First-principles data

At the LDA level, rutile HfO2 (+2.4% biaxial strain in the (001) plane) shows a volume per atom of 12.6 A^3/atom. Experimentally, unstrained HfO2 (P21/c) has a volume of 11.53 Å³/atom (diffraction).
At the LDA level, LiPbH3 [Pm-3m] shows a polycrystalline Poisson's ratio ν (Hill average) of 0.316, a longitudinal sound velocity vl (polycrystalline) of 3.343 km s⁻¹, a transverse sound velocity vt of the polycrystalline aggregate of 1.732 km s⁻¹ and a Debye temperature derived from elastic moduli of 267.6 K.
According to PET-OMat-S (machine-learned potential), In5GaN6 [P3m1] has a volume per atom of 15.4 A^3/atom.
According to PET-MAD-S 1.6 (machine-learned potential), ordered InTe0.5S0.5 [Fdd2] has a GH of 15.12 GPa, a Young's modulus E in the Hill approximation of 37.84 GPa, a frequency of the highest optical mode at Γ in the computed cell of 310.8 cm⁻¹, a relative energy vs. Pmn21 ordering of -12.10 meV/atom, a polycrystalline Poisson's ratio ν (Hill average) of 0.251 and a longitudinal sound velocity vl (polycrystalline) of 2.879 km s⁻¹.
At the r²SCAN level, ordered PbTe0.5S0.5 [R-3m] shows a volume per atom of 30.5 A^3/atom.
According to GGA-PBEsol, Hg6S2Se3Te [P3m1] has a ΔEf of -0.16 eV/atom.
According to GGA-PBEsol, ordered In0.25Ga0.375Al0.375N [Pm] has a unit-cell parameter a of 5.600 Å, a b-axis length of 3.234 Å, a c-axis length of 10.60 Å, a crystal density of 5.465 g/cm³, an average nearest-neighbor distance ⟨dNN⟩ of 1.935 Å and a conventional unit-cell parameter β of 90.02 °.
At the GGA-PBE level, Mn3O4 [I4_1/amd] (-2.25% uniaxial strain along [001], other dimensions held) (remark: not the ground state) shows a net magnetic moment μ of 1.85 μB per atom. As measured, unstrained Mn3O4 (body-centred tetragonal, I41/amd) has a saturation moment per atom of 0.264 μB.
According to HSE06, ordered Hf0.25Zr0.75O2 [P-4m2] (-2.4% biaxial strain in the (001) plane) has a computed direct band gap of 6.021 eV.
At the SevenNet-l3i5 (machine-learned potential) level, wurtzite CdSe shows a volume per atom of 30.0 A^3/atom. In experiments on it, the volume is 28.05 Å³/atom (diffraction).
According to GGA-PBEsol, cubic MoC [Fm-3m] (at 10 GPa) has a volume per atom of 9.9 A^3/atom.
According to r²SCAN, β-tin-type InSb has a volume per atom of 27.6 A^3/atom. As measured, InSb (F-43m) has a volume of 33.98 Å³/atom (diffraction).
At the optB88-vdW level, Ta2O5 [I4/mmm] (at 5 GPa) shows a computed direct band gap of 1.880 eV. Measurements on Ta2O5 (Amm2) at ambient pressure find a band gap of 4.0 eV (powder, diffuse reflectance).
According to rigid-ion Morse (force field), ScAlO3 [R3c] (+1.2% uniaxial strain along [11-20]) has a volume per atom of 10.1 A^3/atom. Experiment gives unstrained ScAlO3 (Pnma) a volume of 9.30 Å³/atom (293 K, diffraction).
According to LDA (VWN), ordered Cd0.5Zn0.5Te [P-3m1] (remark: doubtful: the gap is so narrow that the bands may be crossed or inverted) has a computed direct band gap of 0.077 eV.
At the r²SCAN level, Ti2SiGeO8 [Imm2] (-3% biaxial strain in the (001) plane) shows a maximum first-shell Ge–neighbour separation r_max of 1.905 Å and a strain component in the direction normal to (001) of 2.206 %.